Simulation summary

We ran r2SCAN+SOC on cubic Zn3IrSn8 [Pm-3m] and found that its volume per atom is 23.9 Å3/atom.
We ran DFT (PBEsol) on hexagonal Zr2Se [P63/mmc] ((11-20) plane strained biaxially by +1%) and found that its volume per atom is 21.4 Å3/atom. In the lab, unstrained Zr2Se (Pnnm) shows a volume of 19.91 Å³/atom (diffraction).
We ran DFT (r2SCAN) on monoclinic BaCa3Zn4Ge4 [C2/m] (-2.4% uniaxial deformation along [001]) and found that its volume per atom is 22.9 Å3/atom.
We ran SG4 on tetragonal TiPtAl5 [P4/mmm] and found that its volume per atom is 16.2 Å3/atom.